Simulation summary

NbNi3 (Pmmn) by DFT-LDA → length of lattice vector a 4.158 angstrom, unit-cell parameter b 4.998 angstrom, lattice parameter c 4.455 angstrom [expt.: a = 4.25, b = 5.11, c = 4.54 Å (diffraction, on the paper's own axes)]
tetragonal TlInSe2 (I4/mcm) by optB88-vdW → average volume per atom 28.9 A^3/atom [expt.: volume = 27.90 Å³/atom (diffraction)]
KPb2Cl5 (P2_1/c) by r²SCAN0 (remark: it relaxed far from the starting structure) → G (polycrystalline average) 12.3 GPa, Young's modulus (isotropic average) 31.6 GPa, isotropic transverse contraction ratio 0.283, elastic modulus C11 44.9 GPa, elastic modulus C12 17.1 GPa, elastic modulus C13 20.2 GPa [expt.: shear modulus = 11 GPa (monoclinic, G44 component), Young's modulus = 29.9 GPa (single crystal, E1, along axis 1, approximate)]
Pb5Ge3O11 (P3) by vdW-DF-cx → average volume per atom 17.0 A^3/atom [expt.: volume = 16.76 Å³/atom (diffraction)]
Y2Mo4O15 (P2_1/c) by BLYP → average volume per atom 17.6 A^3/atom [expt.: volume = 15.79 Å³/atom (293 K, diffraction)]
wurtzite ZnS by DFT (PBEsol) → computed band gap Eg 2.15 eV [expt.: band gap = 3.91 eV (2H, 2 K, gap at Gamma)]
NaMnF3 (Pnma) by OFR2 (remark: in its own antiferromagnetic order) → magnetic moment per atom 0.00 μ_B/atom
In4Te3 (Pnnm) by HSE06+D3 → formation energy from the elements -0.33 eV per atom [expt.: formation enthalpy = -235.5 kJ/mol, or -0.3487 eV/atom (powder, 298.15 K, bomb calorimetry of the reaction with Te to InTe)]
KTP-type RbTiO(AsO4) by revPBE+D3 → clamped-ion dielectric permittivity ε(∞) 3.84
rutile GeO2 (P42/mnm) by rev-vdW-DF2 → bulk modulus K 218 GPa [expt.: bulk modulus = 265 GPa (rutile type, K' fixed at 4, high-pressure X-ray diffraction)]
YAlO3 (Pnma) by r²SCAN0 → clamped-ion dielectric permittivity ε(∞) 3.56 [expt.: electronic permittivity = 3.677 (orthorhombic distorted perovskite (Pbnm), single crystal, along a, 300 K, spectroscopic ellipsometry)]
Cr2(SO4)3 (R-3) by rev-vdW-DF2 → μ_spin(Cr) 2.37 μB
PrNi5 (P6/mmm) by AM05 (remark: 4f moments left out) → magnetic moment per atom 0.22 μ_B/atom
InGaO3 II by revPBE+D3 → average volume per atom 11.8 A^3/atom [expt.: volume = 11.42 Å³/atom (diffraction)]
K2O2 (Cmce) by optB88-vdW → length of lattice vector a 6.741 angstrom, unit-cell parameter b 6.960 angstrom, lattice parameter c 6.413 angstrom [expt.: a = 6.736, b = 7.001, c = 6.479 Å (diffraction, on the paper's own axes)]
beta-SiC by SCAN → average volume per atom 10.3 A^3/atom [expt.: volume = 10.35 Å³/atom (diffraction)]
monoclinic Ga2S3 (Cc) by r²SCAN+rVV10 → cohesion energy 3.87 eV per atom [expt.: cohesive energy = 3.92 eV per atom (heats of formation)]
YbAgGe (P-62m) by DFT-LDA → length of lattice vector a 6.903 angstrom, lattice parameter c 4.169 angstrom [expt.: a = 7.05, c = 4.14 Å (hexagonal ZrNiAl-type, 300 K, diffraction)]
B1 LiBr, on the r2SCAN structure by LAK → computed band gap Eg 6.32 eV [expt.: band gap = 7.6 eV (rock salt, mostly low-temperature values)]
CuAl2-type Fe2B by DFT (PBEsol) → magnetic moment per atom 1.08 μ_B/atom [expt.: saturation moment per atom = 1.27 μB (extrapolated to 0 K)]
ZrAu2 (I4/mmm) by r2SCAN meta-GGA → cohesion energy 4.82 eV per atom
Nb2SnC MAX phase (P63/mmc) by HSE06 hybrid DFT → average volume per atom 15.6 A^3/atom
Ti3GeC2 (P63/mmc) by revTPSS → magnetic moment per atom 0.00 μ_B/atom
hexagonal La2O2S by r²SCAN+rVV10 → average volume per atom 19.7 A^3/atom [expt.: volume = 19.70 Å³/atom (diffraction)]